Within isotropic Eliashberg theory in r2SCAN, Y2AgAl3 (R-3m) (spin-orbit: if heavy) is found to have a superconducting temperature by isotropic Eliashberg theory of 0.1 K.

Sc5SiSe4 (I4/m) was studied in isotropic Eliashberg theory in r2SCAN, where its superconducting temperature by isotropic Eliashberg theory equals 0.0 K.

Y3HgTe2 (Immm) was studied in isotropic Eliashberg theory in PBEsol, where its superconducting temperature by isotropic Eliashberg theory equals 0.0 K.

Within isotropic Eliashberg theory in PBEsol, anti-CdI2-type dititanium oxide is found to have a superconducting temperature by isotropic Eliashberg theory of 0.0 K.

Within isotropic Eliashberg theory in r2SCAN, Li3Sc5S8 (R-3m) is found to have a superconducting temperature by isotropic Eliashberg theory of 0.0 K.

Rh3Zn4 (R-3) was studied in isotropic Eliashberg theory in r2SCAN, where its superconducting temperature by isotropic Eliashberg theory equals 0.0 K.

Ti4ZnGa5 (P4/m) (spin-orbit: if heavy) was studied in isotropic Eliashberg theory in r2SCAN, where its superconducting temperature by isotropic Eliashberg theory equals 0.0 K.

Within isotropic Eliashberg theory in r2SCAN, ScHf2Sn (Cmcm) is found to have a superconducting temperature by isotropic Eliashberg theory of 0.0 K.

Zr3ZnN (Cmcm) was studied in isotropic Eliashberg theory in r2SCAN, where its superconducting temperature by isotropic Eliashberg theory equals 1.5 K.

Within isotropic Eliashberg theory in r2SCAN, AlGeO2 (R-3m) is found to have a superconducting temperature by isotropic Eliashberg theory of 3.6 K.

Within isotropic Eliashberg theory in PBEsol, Sc3AlO (Pm-3m) is found to have a superconducting temperature by isotropic Eliashberg theory of 0.0 K.

Y4ThAs5 (Immm) was studied in isotropic Eliashberg theory in r2SCAN, where its superconducting temperature by isotropic Eliashberg theory equals 0.0 K.

ZrMoP (P4/nmm) was studied in isotropic Eliashberg theory in PBEsol, where its superconducting temperature by isotropic Eliashberg theory equals 2.5 K.

Within isotropic Eliashberg theory in r2SCAN, Li3ZnAl2 (I41/amd) (spin-orbit: if heavy) is found to have a superconducting temperature by isotropic Eliashberg theory of 0.0 K.

Within isotropic Eliashberg theory in r2SCAN, Zr4AlGe (I422) is found to have a superconducting temperature by isotropic Eliashberg theory of 0.3 K.

Within isotropic Eliashberg theory in r2SCAN, Zr2CN (R-3m) is found to have a superconducting temperature by isotropic Eliashberg theory of 2.4 K.

W2Si (I4/mcm) (spin-orbit: if heavy) was studied in Eliashberg theory (on r2SCAN's linear response, with PBEsol's spin-orbit correction), where its superconducting temperature by isotropic Eliashberg theory equals 2.9 K, its superconducting temperature by anisotropic Eliashberg theory in r2SCAN, with any correction for spin-orbit coupling equals 3.0 K, its electron-phonon coupling λ equals 0.60, its logarithmic mean energy of the phonons that couple in r2SCAN, with any correction for spin-orbit coupling equals 16.7 meV, its Sommerfeld coefficient γ in r2SCAN, with any correction for spin-orbit coupling equals 6.02 mJ/(mol K²) and its London penetration depth without defects in r2SCAN, with any correction for spin-orbit coupling equals 46 nm.

Within isotropic Eliashberg theory in PBEsol, ScTi4N5 (Immm) is found to have a superconducting temperature by isotropic Eliashberg theory of 5.7 K.

Sc5Ge3 (P63/mcm) was studied in isotropic Eliashberg theory in r2SCAN, where its superconducting temperature by isotropic Eliashberg theory equals 0.0 K.

Within isotropic Eliashberg theory in PBEsol, V3GaC (Cmcm) is found to have a superconducting temperature by isotropic Eliashberg theory of 0.6 K.

Within isotropic Eliashberg theory in r2SCAN, ScMoSi (Pnma) is found to have a superconducting temperature by isotropic Eliashberg theory of 0.0 K.

Within isotropic Eliashberg theory in r2SCAN, Ti3CuO (Cmcm) is found to have a superconducting temperature by isotropic Eliashberg theory of 2.3 K.

Within isotropic Eliashberg theory in PBEsol, InSnTe2 (R-3m) is found to have a superconducting temperature by isotropic Eliashberg theory of 3.3 K.

Within isotropic Eliashberg theory in r2SCAN, Tb3P2Se (P-3m1) is found to have a superconducting temperature by isotropic Eliashberg theory of 0.0 K.

Within Eliashberg theory (on r2SCAN's linear response, with PBEsol's spin-orbit correction), HfZr2N (Immm) (spin-orbit: if heavy) is found to have a superconducting temperature by isotropic Eliashberg theory of 0.1 K, a superconducting temperature by anisotropic Eliashberg theory in r2SCAN, with any correction for spin-orbit coupling of 0.1 K, an electron-phonon coupling λ of 0.35, a logarithmic mean energy of the phonons that couple in r2SCAN, with any correction for spin-orbit coupling of 18.9 meV, a Sommerfeld coefficient γ in r2SCAN, with any correction for spin-orbit coupling of 5.65 mJ/(mol K²) and a London penetration depth without defects in r2SCAN, with any correction for spin-orbit coupling of 62 nm.

Within isotropic Eliashberg theory in r2SCAN, Y5SeS4 (I4/m) is found to have a superconducting temperature by isotropic Eliashberg theory of 4.3 K.

Within isotropic Eliashberg theory in PBEsol, NbSiAs (P4/nmm) is found to have a superconducting temperature by isotropic Eliashberg theory of 0.0 K. When it is measured, the superconducting temperature is 8.2 K.

Within isotropic Eliashberg theory in r2SCAN, LiPt7 (Fm-3m) is found to have a superconducting temperature by isotropic Eliashberg theory of 0.7 K.

PrIr3B2 (P6/mmm) was studied in isotropic Eliashberg theory in PBEsol, where its superconducting temperature by isotropic Eliashberg theory equals 3.2 K.

Within isotropic Eliashberg theory in r2SCAN, BaPtGa (P213) is found to have a superconducting temperature by isotropic Eliashberg theory of 1.0 K.

Within isotropic Eliashberg theory in PBEsol, YCu2 (Imma) is found to have a superconducting temperature by isotropic Eliashberg theory of 0.1 K.

Zr2Nb2C3 (C2/m) was studied in isotropic Eliashberg theory in r2SCAN, where its superconducting temperature by isotropic Eliashberg theory equals 0.0 K.